How well do first-principles methods describe Er5Ni2In (I4/mcm)?

Lattice constant a: calculated: PBE 7.602 Å | experiment: 7.546 Å (polycrystal, powder XRD)
Lattice constant c: calculated: PBE 13.28 Å | experiment: 13.233 Å (polycrystal, powder XRD)